Benchmark for Pu5Ru3 (I4/mcm)

Density
- calculated, DFT (r2SCAN): 14.44 g/cm³
- calculated, DFT (PBE): 14.75 g/cm³
- expt.: 15.07 g/cm³ (W5Si3 type, single crystal, X-ray density, X-ray diffraction)
- expt.: 14.8 g/cm³ (W5Si3 type)

Volume
- calculated, DFT (PBE): 21.44 Å³/atom
- calculated, DFT (r2SCAN): 21.91 Å³/atom
- expt.: 20.83 Å³/atom (diffraction)
- expt.: 20.63 Å³/atom (diffraction)